cubic tripotassium hexafluoroaluminate | HSE06 hybrid DFT | magnetic moment per atom: 0.00 Bohr magnetons per atom
triclinic MoP2O7 (P-1) | r2SCAN+U | enthalpy of formation: -2.33 eV atom⁻¹
trigonal AlNi3Ti2 (P-3m1) | DFT (PBE) | bulk elastic modulus: 160 GPa
dolomite-type MgCdC2O6 | G₀W₀@r2SCAN (with r2SCAN's spin-orbit coupling added) | calculated spin-orbit-corrected G0W0 minimum direct gap: 7.71 eV | calculated G0W0+SOC direct–fundamental gap difference: 0.78 eV
rhombohedral Au9K5 (R3m) | r2SCAN meta-GGA | enthalpy of formation: -0.33 eV atom⁻¹
LiMn3FeF10 (C2) | DFT (PBE) | magnetic moment per atom: 0.00 Bohr magnetons per atom
ThTaN3 (Pm-3m) | r2SCAN meta-GGA | density: 11.42 g/cm³ | signed distance to the hull of all other phases (positive above): 227 meV per atom | cohesive energy of the solid: 7.14 eV atom⁻¹
rhombohedral RbAsF6 (rubidium hexafluoroarsenate(V)) (R-3) | HSE06 hybrid DFT | magnetic moment per atom: 0.00 Bohr magnetons per atom
Y2OCl4 (P21/m) | r2SCAN+rVV10 | density: 3.77 g/cm³ | signed distance to the hull of all other phases (positive above): 44 meV per atom | cohesive energy of the solid: 5.40 eV atom⁻¹
cubic ordered Rb0.75K0.25Br (Pm-3m) | r2SCAN meta-GGA | shear modulus of elasticity: 7 GPa | E-modulus: 19 GPa
tetragonal Ba2K2OTe2 (I4/mmm) | r2SCAN+rVV10 | cell volume per atom: 35.6 A^3/atom
orthorhombic BiLu4O4I (Cmmm) | optB86b-vdW | density: 9.85 g/cm³ | signed distance to the hull of all other phases (positive above): 21 meV per atom
Pb2SI2 (P-4m2) | r2SCAN+rVV10 | cell volume per atom: 34.7 A^3/atom
monoclinic Mn4AsBr5 (Cm) | r2SCAN+U+rVV10 | calculated energy band gap: 2.49 eV
IrTlGe4 (I4/mcm) | r2SCAN meta-GGA | enthalpy of formation: 0.03 eV atom⁻¹
monoclinic HgSi2F6 (P2_1/c) | r2SCAN+D4 | density: 4.22 g/cm³ | signed distance to the hull of all other phases (positive above): 95 meV per atom
monoclinic Sr2SiSe4 (P2_1/c) | HSEsol | calculated Eg^dir: 3.35 eV | density: 4.52 g/cm³ | signed distance to the hull of all other phases (positive above): 44 meV per atom
double perovskite InSr2SbO6 | DFT (PBE) | enthalpy of formation: -2.13 eV atom⁻¹
cubic V2NdBaO6 (Fm-3m) | DFT (PBE) | density: 6.63 g/cm³ | signed distance to the hull of all other phases (positive above): 84 meV per atom | N(EF): 0.38 per eV per atom
monoclinic GdWO4Br (gadolinium bromide tungstate) (C2/m) | r2SCAN+rVV10 | cell volume per atom: 18.2 A^3/atom
monoclinic NpNaO4 (C2/m) | r2SCAN meta-GGA | magnetic moment per atom: 0.00 Bohr magnetons per atom
NaFe3O5 (P21) | DFT (PBE) | calculated Eg^dir: 1.13 eV
IO3 (P-1) | r2SCAN+D4 | cell volume per atom: 13.6 A^3/atom
Sr2CoH5 (I4mm) | DFT (PBE) | magnetic moment per atom: 0.00 Bohr magnetons per atom
cubic SnPdF6 (Fm-3m) | r2SCAN meta-GGA | calculated Eg^dir: 2.00 eV
trigonal NH4Sn2I5 (P31m) | r2SCAN meta-GGA | magnetic moment per atom: 0.00 Bohr magnetons per atom
tetragonal MgLi2Ge (P4/mmm) | r2SCAN meta-GGA | enthalpy of formation: -0.35 eV atom⁻¹
orthorhombic RuTiRb4O6 (Amm2) | r2SCAN+U | calculated energy band gap: 1.16 eV
Cs2TiCl6 (Fm-3m) | DFT (PBE) | cell volume per atom: 33.1 A^3/atom; vs measured: volume 29.64 Å³/atom (diffraction)
Li2CuF4 (P2/c) | r2SCAN meta-GGA | cell volume per atom: 10.5 A^3/atom
YIrPtGa2 (P4/nmm) | DFT (PBE) | density: 10.97 g/cm³ | signed distance to the hull of all other phases (positive above): -15 meV per atom | cohesive energy of the solid: 5.31 eV atom⁻¹ | N(EF): 0.47 per eV per atom
SrCaAu2Ge2 (P-6m2) | r2SCAN meta-GGA | enthalpy of formation: -0.77 eV atom⁻¹